{"compound": "VIrSb", "space_group": "F-43m", "method": "r²SCAN", "formation energy [eV/atom]": -0.4}
{"compound": "LaNCl", "space_group": "C2/m", "system": "(001) surface plane", "method": "r2SCAN+rVV10", "ionization potential (IP) [eV]": 5.4}
{"compound": "10 nm film of Ga19In17N36 doped with calcium", "method": "HSE06 multiphonon and radiative capture coefficients in Shockley-Read-Hall statistics", "common logarithm of the Shockley–Read–Hall recombination lifetime [s]": -6.00}
{"compound": "CuAlGe", "space_group": "R-3m", "method": "r²SCAN", "shear modulus μ [GPa]": 30, "Young's modulus E [GPa]": 82}
{"compound": "Tb3NbO7", "space_group": "Cmcm", "method": "r²SCAN", "formation energy [eV/atom]": -3.6}
{"compound": "YCu4Al8", "space_group": "I4/mmm", "method": "r²SCAN", "volume [Å³/atom]": 15}
{"compound": "Ca in 700 nm of Ga14In22N36, doped to 2.5e17 cm⁻³", "method": "SRH generation in a device model with HSE06 levels and capture coefficients", "dark current density (log10) [A/cm²]": -14.9}
{"compound": "reedmergnerite (NaSi3BO8)", "method": "DD-r2SCANH", "calculated electronic band gap [eV]": 9.8}
{"compound": "BN", "space_group": "P-6m2", "method": "HSE06+D3", "calculated direct band gap [eV]": 5.92, "mass density [g/cm^3]": 2.33, "energy relative to the most stable decomposition products [meV/atom]": 29, "lab value": "BN (cubic, zincblende, F-43m): density 3.48 g/cm³ (theoretical density); BN (hexagonal (h-BN), P63/mmc): smallest direct gap 6.45 eV (film, doped, 300 K, photocurrent excitation spectroscopy)"}
{"compound": "CCH|Ge1Si2|NC at +1.5% strain with 11×10¹² electrons per cm²", "method": "Quantum ESPRESSO (PBE, charged gate)", "band gap change due to the Stark effect [meV]": 91}
{"compound": "Mg2Au", "space_group": "Pnma", "system": "(100) surface plane", "method": "r²SCAN", "work function [eV]": 3.5}
{"compound": "Ba2SbH", "space_group": "P4/nmm", "method": "r2SCAN+rVV10", "volume [Å³/atom]": 32}
{"compound": "GaSe co-doped with 10^18.65 cm⁻³ P and 10^16 cm⁻³ O and grown at 400 °C with an anion share of 1", "method": "VASP (PBEsol with hybrid band edges)", "decimal logarithm of the hole number density per cubic centimetre": 16.68, "acceptor ionisation energy [eV]": 0.273, "log10 of the compensating charge density in e/cm³": 16.46, "chemical-potential supersaturation [eV]": 0.815}
{"compound": "epsilon-TiH2", "method": "r2SCAN+rVV10", "volume [Å³/atom]": 7, "lab value": "volume 7.25 Å³/atom (diffraction)"}
{"compound": "Y2GeI2", "space_group": "R3m", "method": "HSE06", "calculated electronic band gap [eV]": 0.4}
{"compound": "ZnP2H2", "space_group": "P1", "method": "HSE06", "calculated direct band gap [eV]": 2.93}